Computed values

Formula	Space group	Case	Theory	Result	experimental value
AgInTe₂ (silver indium telluride)	I-42d, No. 122	-	rVV10	atomic volume 35 A^3/atom	volume 33.02 Å³/atom (diffraction)
cubic BSb	-	on the r2SCAN structure	G0W0 from r2SCAN, plus r2SCAN's shift by spin-orbit coupling	calculated minimum direct energy gap 3.09 eV	-
Tl₂Te (thallium telluride)	C2/c, No. 15	-	r2SCAN0	calculated electronic band gap 1.7 eV	-
zabuyelite (Li2CO3)	C2/c	-	r2SCAN+rVV10	a 8.325 Å; cell parameter along the b axis 4.963 Å; c 6.045 Å; unit-cell angle β 114.62 degrees	a = 8.361, b = 4.977, c = 6.196 Å (298 K, neutron powder diffraction, on the paper's own axes)
RbInS2	C2/c	-	r2SCANh	a 11.159 Å; cell parameter along the b axis 11.159 Å; c 15.684 Å; unit-cell angle β 100.30 degrees	a = 11.065, b = 11.064, c = 15.58 Å (single crystal, 153 K, single-crystal X-ray diffraction, on the paper's own axes)
chalcopyrite CuAlS₂	I-42d, No. 122	-	LDA	shear modulus (isotropic average) 38.6 GPa; Young's modulus of a randomly oriented polycrystal 103 GPa; Poisson's ratio of a randomly oriented polycrystal 0.327; elastic constant C11 130 GPa; elastic constant C12 80.5 GPa; elastic constant C13 83.6 GPa	-
orthorhombic OsB₂	Pmmn, No. 59	-	HSE06	a 2.855 Å; cell parameter along the b axis 4.667 Å; c 4.069 Å	a = 4.673, b = 2.87, c = 4.079 Å (orthorhombic OsB2 type, single crystal, 100 K, Pmmn setting, single-crystal XRD, on the paper's own axes)
gamma′-Ni₃Al	Pm-3m, No. 221	-	B3LYP	atomic volume 11 A^3/atom	-